Task: estimate the LAK result for PbCaFeTaO6 (F-43m) (at 3 GPa).
Answer: density of states within about 0.2 eV of the Fermi energy 0.585 states/eV per atom, spin polarisation near the Fermi level -40.89 % and largest on-site spin moment 2.066 μB

Q: What does PBE+D3(BJ) give for ScSbSe2Te (R3m, #160)?
A: The C13 is 19.15 GPa, the C33 is 52.73 GPa, the C44 is 19.95 GPa and the ν_H is 0.252.

Task: estimate the PBEsol result for NaLaRu2O6 (Amm2, #38) (remark: doubtful: it includes the strain energy of another functional's geometry).
Answer: formation energy -1.78 eV per atom

Task: estimate the r2SCAN result for LiFe6P4 (P-6m2, #187).
Answer: net magnetization 0.95 μB/atom

Task: estimate the optB86b-vdW result for Sr2NbTiO6 (P4/mmm, #123) (uniaxial strain ε = +2% along [001]).
Answer: density of states within about 0.2 eV of the Fermi energy 0.205 states/eV per atom

Task: estimate the LDA result for Ag3Cu2NiSn2 (Pmm2) (-1% biaxial strain in the (010) plane).
Answer: density of states within about 0.2 eV of the Fermi energy 0.342 states/eV per atom and average in-plane stress (σ_xx + σ_yy)/2 (tensile > 0) -1.675 GPa

Q: What does AM05 give for CaF2-type nickel disilicide?
A: The electronic density of states at the Fermi level N(E_F) is 0.294 states/eV per atom, the average Fermi velocity is 6.592 10⁵ m/s, the G_VRH is 54.34 GPa, the polycrystalline Young's modulus (Hill) is 146.7 GPa, the C11 is 203.6 GPa and the C12 is 142.0 GPa.

Q: What does LDA give for B2 HfCo (remark: doubtful)?
A: The atomic volume is 14.5 Å^3/atom.
In the lab, it shows a volume of 15.84 Å³/atom (diffraction).

Q: What does SevenNet-l3i5 (machine-learned potential) give for ordered Mg0.5Cd0.5S (R-3m, #166) (-2.4% [11-20] uniaxial strain, lateral dimensions fixed)?
A: The elastic strain energy is 4.318 meV atom⁻¹ and the uniaxial stress σ (positive in tension) is -3.022 GPa.

Task: estimate the PBE result for KCr3O8 (C2/m) (-2% uniaxial strain along [001]).
Answer: net magnetization 0.25 μB/atom

Q: What does GW (G0W0@PBE) give for LaScAl2O6 (R3, #146)?
A: The calculated band gap is 7.08 eV.

Q: What does PBE give for Al8P7As (Pmm2) (+1% uniaxial strain along [010])?
A: The longest center-to-vertex distance in the P coordination polyhedron is 2.404 Å and the average strain perpendicular to the loading direction is -0.251 %.

Task: estimate the PET-OMat-S (machine-learned potential) result for KScPb2O6 (Amm2) (at 8 GPa).
Answer: atomic volume 14.7 Å^3/atom

Q: What does rVV10 give for GeSc2Se2Te2 (R3m, #160) (+3% biaxial strain parallel to (0001))?
A: The unit-cell parameter a is 4.111 Å, the cell parameter along the c axis is 40.51 Å, the density ρ is 4.838 g cm⁻³, the average nearest-neighbor distance ⟨d_NN⟩ is 2.805 Å, the shortest Ge–neighbor distance in the first coordination shell is 2.810 Å and the longest center-to-vertex distance in the Ge coordination polyhedron is 2.810 Å.

Q: What does PBE give for InGaAsSb (Pm, #6)?
A: The atomic volume is 29.8 Å^3/atom.

Q: What does GFN1-xTB (tight binding) give for ordered Sn0.5Ge0.25Si0.25 (P3m1, #156) (+1.5% biaxial strain in (0001), no Poisson relaxation) (remark: without LO-TO splitting)?
A: The highest phonon wavenumber at q = 0 (without LO–TO splitting) is 339 1/cm.

Q: What does TPSS give for Pt2GaSb (Pmn2_1, #31)?
A: The density of states within about 0.2 eV of the Fermi energy is 0.253 states/eV per atom.

Q: What does rev-vdW-DF2 give for Ge2SSe (Pmc21)?
A: The atomic volume is 22.3 Å^3/atom.

Task: estimate the PBEsol+SOC result for ordered In0.5Ga0.5 (Pm-3m, #221).
Answer: density of states within about 0.2 eV of the Fermi energy 0.437 states/eV per atom and average Fermi velocity 14.24 10⁵ m/s

Q: What does LDA give for GaVS2Se2 (P-4m2, #115) (-4.5% biaxial strain in (001), no Poisson relaxation)?
A: The net magnetization is 0.16 μB/atom.

Task: estimate the PET-OMAD-S (machine-learned potential) result for Ti4Nb3Al9 (P4/mmm, #123) (-3% biaxial strain parallel to (001)).
Answer: elastic strain energy 16.09 meV atom⁻¹ and average in-plane stress (σ_xx + σ_yy)/2 (tensile > 0) -5.582 GPa

Task: estimate the PBEsol result for TiNbO4 (P-4m2, #115) (at 3 GPa).
Answer: atomic volume 9.9 Å^3/atom

Task: estimate the PBEsol result for alpha-quartz germania.
Answer: unit-cell parameter a 4.987 Å, cell parameter along the c axis 5.691 Å and density ρ 4.253 g cm⁻³
In the lab, GeO2 (P3221) shows a = 4.986, c = 5.647 Å (hexagonal) and a density of 4.23 g/cm³ (hexagonal, 298 K).

Task: estimate the PBE result for rocksalt potassium chloride.
Answer: calculated smallest direct gap 5.044 eV
When it is measured, the band gap is 8.5 eV (rock-salt, approximate).